Within DFT-PBEsol, the bismuth ruthenium titanium oxide Bi2RuTiO6 (R-3m) is found to have a V/N of 12 Å³/atom.
Within PET-OMAD-S (machine-learned potential), Cs3Rb3Bi2 (P3m1) (+1.6% biaxial strain in the (0001) plane) is found to have a V/N of 54 Å³/atom.
Within SevenNet-0 (machine-learned potential), intermetallic Mo5Pd (Cmmm) is found to have a V/N of 16 Å³/atom.
CF4 phase II was studied in rVV10 (remark: doubtful: two programs disagree under rVV10), where its V/N equals 12 Å³/atom. Experiment gives CF4 (C2/c) a volume of 13.28 Å³/atom (diffraction).
Within HSE06+D3, Ga2SeS (P21/m) is found to have a V/N of 24 Å³/atom.
the zirconium ruthenium silicide Zr6RuSi2 (P-62m) was studied in DFT-r2SCAN, where its V/N equals 20 Å³/atom.
the nickel vanadium sulfide NiV2S4 (C2/m) was studied in HISS (remark: doubtful: a missing or small moment may come from starting with too little spin, or none), where its V/N equals 15 Å³/atom.
Within DFT-PBEsol, SrGeTe2 (P4/mmm) is found to have a V/N of 31 Å³/atom.